Gd6Co2Ga (Immm): calculated and measured properties

Volume. Measurements give 24.62 Å³/atom (diffraction). Calculations give 25.4 Å³/atom with r²SCAN.